First-principles data

Q: What does r2SCAN+SOC give for HfRe (space group Pm-3m, cubic)?
A: The calculated E_gap is 0.0 eV.

Q: What does r2SCAN give for MoAs (space group P-6m2, hexagonal) (cell parameters taken from MoP)?
A: The calculated E_gap is 0.0 eV.

Q: What does HSE06 give for SnPbGe2Si8 (space group P1, triclinic) ((010) in-plane biaxial strain of -1.2%)?
A: The calculated E_gap is 0.6 eV.

Task: estimate the optB86b-vdW result for InTe (space group R3m, rhombohedral) ((0001) in-plane biaxial strain of -1.5%).
Answer: calculated E_gap 0.5 eV
As measured, unstrained InTe (I4/mcm) has a band gap of 0.22 eV (polycrystal, optical absorption).

Task: estimate the PBEsol result for ordered CeZnAl2Si0.5Ge0.5 (space group Amm2, orthorhombic).
Answer: calculated E_gap 0.0 eV

Task: estimate the r2SCAN+rVV10+SOC result for ZrPbPtS6 (space group P3m1, trigonal).
Answer: calculated E_gap 0.4 eV

Q: What does LAK give for LaBiAl2O6 (space group Imm2, orthorhombic) (under uniaxial strain of +3% in the [100] direction)?
A: The calculated E_gap is 4.4 eV.

Task: estimate the r2SCAN result for Hf2MnN (space group Cmcm, orthorhombic).
Answer: calculated E_gap 0.0 eV